First-principles data

| compound | symmetry | theory | computed band-gap energy [eV] | observed |
|---|---|---|---|---|
| InScO3 | R-3, No. 148 | DFT-HSE06 | 4.88 | - |
| Cd2SiO5 | Imm2, No. 44 | DFT-HSE06 | 2.97 | - |
| ordered Mg0.4Hg0.2Zn0.4Se | I-4m2, No. 119 | r2SCANh | 1.95 | - |
| In3Se4 | P-43m, No. 215 | r2SCAN+rVV10 | 0.00 | In3Se4 (phase not stated): optical gap = 0.55 eV (approximate, self-doped n-type) |
| Be2CdTe3 | Cmc2_1, No. 36 | DFT-HSE06 | 2.69 | - |
| AlYSe3 | Pnma, No. 62 | DFT-HSE06 | 1.38 | - |
| monoclinic copper germanium sulphide | - | DFT-HSE06 | 1.35 | band gap = 1.59 eV (exciton photoluminescence) |
| Ga2Se5 | C2/m, No. 12 | G0W0 with spin-orbit coupling | 1.97 | - |
| SnB4S7 | Pmn2_1, No. 31 | an optimally tuned hybrid with spin-orbit coupling | 3.26 | - |
| LiBaScS3 | Cmcm | DD-r2SCANH with spin-orbit coupling | 2.86 | - |
| In2GaAs3 | I-4m2 | DFT-HSE06 | 0.59 | - |
| CdSiAsP | Cc, No. 9 | TASK | 1.99 | - |
| GaZn5Rh6 | C2/m, No. 12 | DFT-r2SCAN | 0.00 | - |
| TiLi3KO4 | P-1, No. 2 | DFT-HSE06 | 6.46 | - |
| SnGa2Te | I-42d, No. 122 | HSEsol | 0.71 | - |
| α-aluminum(III) oxide | R-3c, No. 167 | r2SCAN+rVV10 | 7.14 | band gap = 8.8 eV (α (sapphire)) |